BaSnZr2O6 (space group P4/mmm), 4 GPa by PET-OMAD-S (machine-learned potential) -> volume 14.0 Å³ per atom
HfSi4C5 (space group R3m) by PET-OMat-S (machine-learned potential) -> volume 11.6 Å³ per atom
In2AlAsSb2 (space group Pm) by DFT (PBE) -> volume 31.9 Å³ per atom
Ni3Cu3Sn2 (space group Pm) by DFT-LDA -> volume 12.6 Å³ per atom
Ti2Ta2Co5Ni (space group P4mm), under uniaxial strain of +2% in the [001] direction by PET-OMat-S (machine-learned potential) -> volume 13.3 Å³ per atom
Pd6GeSi2 (space group P-6), at 9 GPa by PET-OMAD-S (machine-learned potential) -> volume 13.5 Å³ per atom
Gd2Fe21B6 (space group Fm-3m) by PBE+U -> volume 11.1 Å³ per atom
NbO2 (space group I4_1/amd), +1.5% (001) biaxial strain by DFT (PBE) -> volume 12.4 Å³ per atom; vs lab value: unstrained NbO2 (I41/a): volume 11.68 Å³/atom (diffraction)
SnZnGe2N4 (space group Cm) by MACE-MPA-0+D3(BJ) (machine-learned potential) -> volume 13.4 Å³ per atom
NbAsI (space group P3m1) by DFT-LDA -> volume 23.0 Å³ per atom
SnGe3O8 (space group Pmmm) by rigid-ion Morse (force field) -> volume 10.0 Å³ per atom
InB3N4 (space group Pmm2) by PBE+D3(BJ) -> volume 11.0 Å³ per atom